CoZrF6 (R-3): calculated and measured properties

Lattice constant c: measured: 13.96 Å (LiSbF6 type, low-temperature form, at or below 273 K); 13.982 Å (diffraction) | calculated: PBEsol 13.81 Å
Volume: measured: 15.07 Å³/atom (diffraction) | calculated: HISS 16.46 Å³/atom; PBEsol 16.14 Å³/atom; HSE06 16.54 Å³/atom; r²SCAN+rVV10 13.55 Å³/atom; r2SCAN 16.32 Å³/atom